According to r²SCAN, Ni2Fe3 (Immm) (remark: doubtful: it relaxed to a cell whose proportions differ from the given one's by over 8%) has a net magnetic moment μ of 2.0 Bohr magnetons per atom. When Fe0.6Ni0.4 (alloy, Fm-3m) is measured, the saturation moment per atom is 1.673 μB (5 K, SQUID magnetometry).
According to PBEsol, Ga2AlSb3 (P31m) has a frequency of the lowest Γ-point optical mode (negative values denote imaginary frequencies) of 38.26 1/cm, a lattice thermal conductivity at room temperature, averaged over x, y and z of 25.69 W/m-K and a κL (⊥ c, 300 K) of 25.38 W/m-K.
According to rVV10, GaIn3TeSeS2 (Cm, no. 8) has a formation enthalpy of -0.5 eV/atom.
At the revTPSS level, GeSbO2I (I4mm, no. 107) shows a formation enthalpy of -1.0 eV/atom.
According to PBEsol, AgSbSn (I4mm, no. 107) has a volume per atom of 23 A^3/atom.
At the HISS level, Al4In2N3Sb3 (P3m1, no. 156) shows a volume per atom of 20 A^3/atom.
At the mBEEF level, HgCd2MgS4 (I-42m, no. 121) (under biaxial strain of +0.5% in the (001) plane) shows a calculated energy band gap of 1.8 eV.
According to evGW0@r2SCAN, BSe (R-3m, no. 166) (under biaxial strain of +1.6% in the (0001) plane) has a calculated minimum direct band gap of 4.150 eV.
At the PBEsol level, Ge2SiC (P-4m2, no. 115) (under an applied pressure of 3 GPa) shows a volume per atom of 16 A^3/atom.
At the HISS level, ramsdellite-type TiO2 (under an applied pressure of 20 GPa) shows a calculated minimum direct band gap of 4.654 eV. When TiO2 (anatase, I41/amd) at ambient pressure is measured, the smallest direct gap is 3.5 eV.
At the r²SCAN level, HgLiBr3 (C2/m, no. 12) shows a calculated minimum direct band gap of 2.374 eV.
According to MACE-MPA-0 (machine-learned potential), GaZrSc2N (P4/mmm, no. 123) has an isotropic shear modulus μ (Hill approximation) of 83.52 GPa, an E_VRH of 203.0 GPa, an elastic modulus C11 of 213.9 GPa, an elastic modulus C12 of 71.26 GPa, an elastic modulus C13 of 66.22 GPa and an elastic modulus C33 of 235.7 GPa.
According to GW (G0W0 from r2SCAN), TlScLi2S2Se2 (P1, no. 1) (-2.25% axial strain along [010] at fixed cross-section) has a calculated energy band gap of 3.0 eV.
At the SevenNet-0 (machine-learned potential) level, Ru3Sb (P63/mmc) shows a volume per atom of 16 A^3/atom.
At the r²SCAN level, ZnCsSbBr5Cl (P1, no. 1) shows a formation enthalpy of -1.2 eV/atom.
According to PBEsol, Sm2Rh6BC (Fm-3m) has a mean density of states in a window of roughly ±0.2 eV centred on EF of 2.202 states/eV per atom, a spin polarisation near the Fermi level of 79.06 % and a maximum local spin moment of 5.275 μ_B.